Calculated properties

Q: What does rev-vdW-DF2 give for PbGeCO6 [P2] (at 7.5 GPa)?
A: The calculated band gap is 0.9 eV.

Q: What does DFT (PBEsol) give for ZrN (zirconium nitride) [Fm-3m] (on the lattice of TiN)?
A: The elastic constant C44 is 137.5 GPa, the Poisson's ratio (Hill average) is 0.323, the longitudinal speed of sound in a polycrystal is 10.45 km/s, the transverse speed of sound in a polycrystal is 5.337 km/s and the elastic Debye temperature is 846.8 K.
In experiments on unstrained ZrN (B1, Fm-3m), the Debye temperature is 515 K (calorimetric, computed per mole of metal atoms only, low-temperature specific heat).

Q: What does DFT-LDA give for TlAlSe2 [I4/mcm] (+1.5% biaxial strain in the (100) plane)?
A: The energy relative to the unstrained cell is 2.687 meV/atom and the mean in-plane stress, positive in tension is 1.223 GPa.

Task: estimate the DFT (PBEsol) result for MgCrPBr [Pmm2].
Answer: density 3.198 g/cm³, mean distance to the nearest neighbour 2.440 Å, lattice constant a 3.785 Å, lattice constant b 4.397 Å, lattice constant c 5.840 Å and mean distance from the Cr site to its 4 nearest neighbours 2.492 Å

Q: What does r2SCAN meta-GGA give for GeBiSb3Te7 [P3m1]?
A: The hole mass (harmonic mean over directions) is 0.057 m_e.

Task: estimate the MACE-MPA-0 (machine-learned potential) result for ZrGeO4 (zirconium germanate) [C2/m].
Answer: bulk modulus 128 GPa
In the lab, ZrGeO4 (I41/a) shows a bulk modulus of 238 GPa.

Task: estimate the AM05 result for SnGe5Se2Te4 [Cm].
Answer: calculated smallest direct gap 0.602 eV

Q: What does MACE-MPA-0+D3(BJ) (machine-learned potential) give for wurtzite silver iodide (remark: without LO-TO splitting)?
A: The highest zone-center phonon frequency is 125 cm⁻¹.
In experiments on AgI (P63mc), the highest zone-centre phonon is 112 cm⁻¹ (nanostructure, Raman scattering).

Q: What does SevenNet-0 (machine-learned potential) give for ZrSiC2 [P6_3mc]?
A: The formation energy is -0.1 eV per atom.

Q: What does DFT (PBE) give for Ti2N2O [Cmc21] (remark: doubtful)?
A: The hole mass (harmonic mean over directions) is 1.825 m_e.

Q: What does RPBE give for SiC (silicon carbide) [P3m1]?
A: The calculated band gap is 1.8 eV.
When SiC (3C) is measured, the band gap is 2.3 eV (indirect; same value listed for 0 K and room temperature).

Q: What does WC give for intermetallic Ti2CdPb [Pmmm] (-0.75% biaxial strain in the (001) plane)?
A: The volume is 19 Å³ per atom.

Task: estimate the non-SCC DFTB+LJ (tight binding) result for a 2D form of MoS2 (molybdenum disulfide) (-0.5% biaxial strain in its plane).
Answer: energy relative to the unstrained cell 1.419 meV/atom and mean in-plane stress, positive in tension -1.358 N/m

Task: estimate the DFT (PBEsol) result for SnSiO4 [P21] (+1.8% shear strain between [100] and [010]).
Answer: energy relative to the unstrained cell 0.289 meV/atom and shear stress 0.342 GPa

Q: What does DFT (PBE) give for a 2D form of MnGa2S4 (manganese thiogallate) (+1.5% biaxial strain in its plane)?
A: The net magnetic moment is 0.6 μB per atom.

Task: estimate the PW91 result for hafnium zirconium titanium oxide (HfZrTiO6) [P3m1].
Answer: calculated smallest direct gap 1.924 eV